Calculated properties

Formula, Space group, Case, Theory, Computed energy band gap [eV], measured
Ta3Mo3N4, P4mm, "(110)-oriented surface, 8.6 Å film", r²SCAN, 0.00, -
MnPtS4, P2/m, "sheet, 1 layer", GGA-PBE, 0.62, -
Na4IrO4, I4/m, "(001)-oriented surface, 9.4 Å film", PW91, 0.00, -
Mo2SeTe3, P2_1/m, "2D form, 1 layer", LDA, 1.21, -
Al6P3Sb2As, C2, -, HSE06@PBE, 1.45, -
PtAg3Cu4, R3m, "(11-20)-oriented surface, 4.1 Å film", GGA-PBEsol, 0.00, -
GaAlO3, R32, -, HSE06@PBE, 5.84, "GaAlO3 (alloy, R-3c): band gap = 6.45 eV (film, XPS energy-loss onset)"
Sc3Al2InN6, Cm, -, vdW-DF-cx, 1.23, -